First-principles data

EAM (force field) predicts that AuCu in Pm-3m ((001) biaxial strain, ε = +2.4%) has a volume of 14 Å³ per atom. In experiments on unstrained AuCu (P4/mmm), the volume is 14.39 Å³/atom (diffraction). HSE06 hybrid DFT predicts that LiSb3O4Br2 in Amm2 ((100) biaxial strain, ε = +1%) has a volume of 18 Å³ per atom. SCAN+rVV10 predicts that PdAuAgSn2 in P3m1 has a volume of 20 Å³ per atom. EAM (force field) predicts that Ni5Cu2Au2 in Immm has a volume of 12 Å³ per atom. GGA-PBEsol predicts that CrOsCo4Al2 in R-3m has a volume of 12 Å³ per atom. GGA-PBEsol gives Sr2Au3AlGa4 in P-4m2 a volume of 21 Å³ per atom. r2SCAN meta-GGA gives Ag2In3Bi in Fmm2 a volume of 24 Å³ per atom. GGA-PBEsol predicts that Sr2Ta2O7 in Cmc21 ((001) biaxial strain, ε = +3%) has a volume of 14 Å³ per atom. In the lab, unstrained Sr2Ta2O7 (Cmc21) shows a volume of 13.84 Å³/atom (diffraction). r2SCAN meta-GGA predicts that cubic perovskite LaFeO3 has a volume of 12 Å³ per atom. In the lab, LaFeO3 (Pnma) shows a volume of 12.11 Å³/atom (diffraction). HSE06 hybrid DFT predicts that theta-TaN in P-6m2 (-3.6% biaxial strain in the (10-10) plane) has a volume of 10 Å³ per atom. As measured, unstrained TaN (P-6m2) has a volume of 10.78 Å³/atom (diffraction). EAM (force field) predicts that Co21NiPt2 in Immm (at p = 6 GPa) has a volume of 11 Å³ per atom. r2SCAN meta-GGA predicts that D022-TiNi3 has a volume of 11 Å³ per atom. In the lab, TiNi3 (P63/mmc) shows a volume of 11.67 Å³/atom (diffraction). r2SCAN meta-GGA gives ordered MgTe0.25Se0.25S2.5 in P-1 (at p = 1 GPa) a volume of 21 Å³ per atom. PET-OMat-S (machine-learned potential) gives RuN4 in P-1 (remark: doubtful: it relaxed to a cell whose proportions differ from the given one's by over 8%) a volume of 8 Å³ per atom. rev-vdW-DF2 predicts that WTe2 in P63/mmc has a volume of 26 Å³ per atom. r2SCAN meta-GGA predicts that Ru2NiAl2 in I4mm has a volume of 13 Å³ per atom. HSE06 hybrid DFT predicts that ZrGaAl2 in P4/mmm has a volume of 17 Å³ per atom. GGA-PBEsol gives Sn3GeSe4 in R3m (+1% uniaxial strain along [0001]) a volume of 26 Å³ per atom. MACE-MPA-0 (machine-learned potential) gives ordered Hf1.5Zr0.5NTe in P3m1 a volume of 17 Å³ per atom. HSE06 hybrid DFT gives ZrNb2WC4 in C2/m a volume of 11 Å³ per atom. HSE06 hybrid DFT predicts that rocksalt YN ((110) biaxial strain, ε = +1.6%) has a volume of 15 Å³ per atom. Experimentally, unstrained YN (Fm-3m) has a volume of 14.50 Å³/atom (diffraction). PET-OMAD-S (machine-learned potential) gives Ag2SiSSe2 in Cmc21 a volume of 22 Å³ per atom. r2SCAN+D3(BJ) predicts that C8H6I2N2 in Pca21 has a volume of 13 Å³ per atom. r2SCAN meta-GGA predicts that IrAlO4 in Cmmm has a volume of 10 Å³ per atom. PET-OMat-S (machine-learned potential) gives Pd2In3Bi in Fmm2 a volume of 22 Å³ per atom. CHGNet 0.3.0 (machine-learned potential) predicts that UIr2Ge2 in I4/mmm (remark: not the ground state) has a volume of 18 Å³ per atom. r2SCAN+D3(BJ) predicts that C3H6N10Te3 in P1 (at p = 2 GPa) has a volume of 12 Å³ per atom. MACE-MPA-0+D3(BJ) (machine-learned potential) gives C6N4 in Pm-3m a volume of 7 Å³ per atom. r2SCAN meta-GGA predicts that Zr4RuAlC2 in P-6m2 (at p = 8 GPa) has a volume of 16 Å³ per atom. r2SCAN+D3(BJ) predicts that C10H8BrN3O2 in P21/m ((001) biaxial strain, ε = +2%) has a volume of 11 Å³ per atom. When unstrained C10H8BrN3O2 (P21/m) is measured, the volume is 11.20 Å³/atom (250 K, diffraction). GGA-PBEsol gives LaAuZn2Si in Imm2 (-2.4% axial strain in the [100] direction) a volume of 19 Å³ per atom. MACE-MPA-0 (machine-learned potential) gives CuCN2 in R-3m a volume of 10 Å³ per atom. Experiment gives CuCN2 (Cmcm) a volume of 10.86 Å³/atom (diffraction).